Calculated properties

According to HSE06+BSE, orthorhombic AlGaB2N4 [Amm2, orthorhombic] ((001) in-plane biaxial strain of +1.6%) has a refractive index at λ = 589 nm from the Bethe–Salpeter equation of 2.299. At the HSE06+BSE level, tetragonal ordered Sn0.75Si0.25O2 [P-4m2, tetragonal] (2.5 GPa) shows a refractive index at λ = 589 nm from the Bethe–Salpeter equation of 1.909. According to HSE06+BSE, ScInAlN3 [P3m1] (-2.25% uniaxial strain along [1-100], other dimensions held) has a refractive index at λ = 589 nm from the Bethe–Salpeter equation of 2.817. At the HSE06+BSE level, orthorhombic SnSr2O4 [Cmce, orthorhombic] ((100) in-plane biaxial strain of -2%) shows a refractive index at λ = 589 nm from the Bethe–Salpeter equation of 2.008. According to G0W0+BSE, rhombohedral ordered Mg0.5Zn0.5Se [R3m, rhombohedral] ((0001) in-plane biaxial strain of -3.6%, no out-of-plane cell relaxation) has a refractive index at λ = 589 nm from the Bethe–Salpeter equation of 2.596. Measurements on unstrained AlN (wurtzite, P63mc) find a refractive index of 2.1 (at 555 nm, 300 K). At the HSE06+BSE level, AlN [R3m] (+0.8% uniaxial strain along [0001]) shows a refractive index at λ = 589 nm from the Bethe–Salpeter equation of 2.173. At the HSE06+BSE level, orthorhombic ordered Mg0.5Zn0.5O [Cmmm, orthorhombic] (3 GPa) shows a refractive index at λ = 589 nm from the Bethe–Salpeter equation of 1.903. In experiments on MgSiO3 (enstatite) at ambient pressure, the refractive index is 1.65 (approximate average index). According to G0W0+BSE, rhombohedral MgSiO3 [R32, rhombohedral] (4 GPa) has a refractive index at λ = 589 nm from the Bethe–Salpeter equation of 1.738. As measured, ZnGeN2 (Pna21) has a refractive index of 2.34 (film, at 632.8 nm, in the basal plane, TM guided mode, assumed to be n_y). At the HSE06+BSE level, orthorhombic ZnGeN2 shows a refractive index at λ = 589 nm from the Bethe–Salpeter equation of 2.453. At the HSE06+BSE level, monoclinic Ga3AlMg2O8 [Cm, monoclinic] shows a refractive index at λ = 589 nm from the Bethe–Salpeter equation of 1.953. According to G0W0+BSE, rhombohedral AlGa2ScO6 [R-3, rhombohedral] has a refractive index at λ = 589 nm from the Bethe–Salpeter equation of 1.945. At the HSE06+BSE level, monoclinic Mg2BN2Br [C2/c, monoclinic] shows a refractive index at λ = 589 nm from the Bethe–Salpeter equation of 2.107. According to HSE06+BSE, rhombohedral SnAl2SrO6 [R3, rhombohedral] has a refractive index at λ = 589 nm from the Bethe–Salpeter equation of 1.979. According to HSE06+BSE, triclinic Ag2HPS4 [P1, triclinic] has a refractive index at λ = 589 nm from the Bethe–Salpeter equation of 2.774. At the HSE06+BSE level, trigonal ordered Ga0.5Al0.5N [P3m1, trigonal] ((10-10) in-plane biaxial strain of -2.4%) shows a refractive index at λ = 589 nm from the Bethe–Salpeter equation of 2.281. At the HSE06+BSE level, tetragonal B5N4P [I-4, tetragonal] (+0.8% [001] uniaxial strain) shows a refractive index at λ = 589 nm from the Bethe–Salpeter equation of 2.402. At the HSE06+BSE level, MgZnSSe [P-4m2] (+3% biaxial strain in the (001) plane) shows a refractive index at λ = 589 nm from the Bethe–Salpeter equation of 2.515. At the HSE06+BSE level, SrZrO3 [R-3c] shows a refractive index at λ = 589 nm from the Bethe–Salpeter equation of 2.178. At the HSE06+BSE level, monoclinic ordered Sr0.5Ca0.5I2 [P2/m, monoclinic] ((100) in-plane biaxial strain of +1%) shows a refractive index at λ = 589 nm from the Bethe–Salpeter equation of 2.116. At the HSE06+BSE level, orthorhombic Al2GeO5 [Cmcm, orthorhombic] shows a refractive index at λ = 589 nm from the Bethe–Salpeter equation of 1.870. At the HSE06+BSE level, CdSnSiO5 [C2/c] (at 16 GPa) shows a refractive index at λ = 589 nm from the Bethe–Salpeter equation of 1.876. When unstrained SiC (α, P63mc) is measured, the refractive index is 2.68. At the HSE06+BSE level, tetragonal SiC [P42/mnm, tetragonal] ((001) in-plane biaxial strain of +1.6%, no out-of-plane cell relaxation) shows a refractive index at λ = 589 nm from the Bethe–Salpeter equation of 2.694. As measured, CaO (lime, cubic, Fm-3m) has a refractive index of 1.837 (at 589 nm). According to G0W0+BSE, tetragonal CaO [P42/mnm, tetragonal] has a refractive index at λ = 589 nm from the Bethe–Salpeter equation of 1.815. As measured, SrF2 (Fm-3m) has a refractive index of 1.433 (at 1050 nm). According to HSE06+BSE, Ni2In-type SrF2 has a refractive index at λ = 589 nm from the Bethe–Salpeter equation of 1.648. In experiments on AlPO4 (berlinite), the refractive index is 1.529 (at 589 nm, single tabulated index). According to HSE06+BSE, orthorhombic AlPO4 [Cmmm, orthorhombic] has a refractive index at λ = 589 nm from the Bethe–Salpeter equation of 1.824. At the HSE06+BSE level, orthorhombic Sn2ZnO5 [Cmcm, orthorhombic] shows a refractive index at λ = 589 nm from the Bethe–Salpeter equation of 1.988. At the HSE06+BSE level, tetragonal AlMg2NaS4 [I-42m, tetragonal] ((100) in-plane biaxial strain of +2.4%, no out-of-plane cell relaxation) shows a refractive index at λ = 589 nm from the Bethe–Salpeter equation of 2.252. According to HSE06+BSE, orthorhombic ordered Hf0.5Zr0.5O2 [Pmmn, orthorhombic] (superlattice period 2 + 2) has a refractive index at λ = 589 nm from the Bethe–Salpeter equation of 2.302. As measured, Al2GaN3 (alloy, P63mc) has a refractive index of 2.174 (film, in the basal plane, prism coupling at 632.8 nm). At the HSE06+BSE level, tetragonal Al2GaN3 [P4/nmm, tetragonal] (10 GPa) shows a refractive index at λ = 589 nm from the Bethe–Salpeter equation of 2.309. As measured, C (Fd-3m) has a refractive index of 2.417 (diamond, average index). According to HSE06+BSE, diamond (C) has a refractive index at λ = 589 nm from the Bethe–Salpeter equation of 2.518. When Pb0.5Sr0.5TiO3 (alloy) is measured, the refractive index is 2.27 (film, at 532 nm). According to HSE06+BSE, orthorhombic Ti2PbSrO6 [Pmm2, orthorhombic] has a refractive index at λ = 589 nm from the Bethe–Salpeter equation of 2.537. According to G0W0+BSE, cubic ZrBaO3 [Pm-3m, cubic] (-2% [001] uniaxial strain) has a refractive index at λ = 589 nm from the Bethe–Salpeter equation of 2.239.